DFT results

compound; space group; system; functional; remark; result; observed
Mn2Fe2PtNi5; P4mm, no. 99; +0.5% axial strain in the [001] direction; PBE; -; theoretical E_g 0.00 eV; -
BaSnCSe; R3m, no. 160; at 2 GPa; r²SCAN; -; "unit-cell edge length a 4.122 Å; lattice parameter c 23.72 Å; density 4.953 g cm⁻³; mean NN distance 2.346 Å; average of the 3 shortest interatomic distances from the Ba site 2.632 Å"; -
6H-SiC; P63mc, no. 186; initial space group P63mc, form 1; PBE; doubtful: it includes the strain energy of another functional's geometry; enthalpy of formation -0.25 eV atom⁻¹; formation enthalpy = -65.2 kJ/mol (6H, 298 K)
Mn3Ni; Pm-3m, no. 221; -; r²SCAN; not the ground state; magnetization M 2.17 Bohr magnetons per atom; -
ordered Hf0.5Zr0.5Se5; -; isolated sheet, strained +0.5% along both in-plane axes; LDA; -; work function Φ 5.24 eV; -
ordered Sn0.5Ge0.25Si0.25; R3m, no. 160; -; rSCAN; -; enthalpy of formation 0.20 eV atom⁻¹; -
KYSn2O6; Amm2, no. 38; at 5 GPa; r²SCAN; -; "unit-cell edge length a 8.027 Å; lattice parameter b 5.618 Å; lattice parameter c 5.693 Å; density 5.969 g cm⁻³; mean NN distance 2.117 Å; shortest Y–neighbor distance in the first coordination shell 2.341 Å"; -
MnGaGe; P4/nmm, no. 129; biaxially strained by -0.5% in the (100) plane; PBE; -; mean atomic volume 15.1 Å3/atom; -
KLiTa2O6; Pmm2, no. 25; -; PBE; -; mean atomic volume 12.9 Å3/atom; -
RuMoN2; P3m1, no. 156; -; SevenNet-l3i5 (machine-learned potential); without LO-TO splitting; highest optical phonon frequency at Γ 618 cm-1; -
Sr2HgB2O6; R-3m, no. 166; -; PBE; -; mean atomic volume 13.6 Å3/atom; -
C40 NbSi2; P6422, no. 181; biaxially strained by -2.4% in the (0001) plane; PBEsol; -; mean atomic volume 13.8 Å3/atom; unstrained NbSi2 (P6222): volume = 14.60 Å³/atom (diffraction)